Simulation summary

compound	space group	case	experimental value	method	remark	result
Dy4NiGa12	Im-3m	-	-	DFT-r2SCAN	4f moments left out	net magnetic moment 0.00 μB/atom
rhombohedral Ti₅CN₄(10-110) slab	R-3m	-	-	DFT-r2SCAN	on (1 0 −1 10), with the saddle 0.19 eV below the gas	barrier to splitting gaseous H2O in r2SCAN 0.00 eV
L12 LaSn3	Pm-3m	-	-	DFT-r2SCAN	-	net magnetic moment 0.00 μB/atom
HgSnAs2	P-4m2	-	-	r2SCAN+rVV10	-	net magnetic moment 0.00 μB/atom
cubic La₄Rh₃(332) slab	I-43d	-	-	r2SCAN+rVV10	-	surface energy 1.17 J/m2
monoclinic Ca₄ZnO₅	C2/m	-	-	DFT-r2SCAN	-	formation energy -2.85 eV/atom
tetragonal Li₂MnSiS₄	I-4	-	-	DFT-HSE06	-	calculated least direct gap 4.05 eV
Ba5Nb4O15	P-3m1	-	volume = 14.28 Å³/atom (298 K, diffraction)	r2SCAN+rVV10	-	volume 14.2 Å³/atom
monoclinic KSmGeSe₄(100) slab	P2₁	against: water	-	band alignment in G0W0 (on r2SCAN's bands)	4f levels left out	ionisation energy by G0W0 6.97 eV; electron affinity by G0W0 3.81 eV; margin for making hydrogen at pH 7 by G0W0 0.21 eV; margin for making oxygen at pH 7 by G0W0 1.72 eV; limiting margin for splitting neutral water by G0W0 0.21 eV
As2Se6S	C2/m	(20-1) surface	-	r2SCAN+D4	perhaps lowered by a distortion	surface energy 0.17 J/m2
tetragonal Ce₂ZnSb₄	P-4m2	-	-	r2SCAN+rVV10	-	formation energy -0.86 eV/atom
cubic ScTi₃N₄	Pm-3m	-	-	r2SCAN+rVV10	-	formation energy -2.05 eV/atom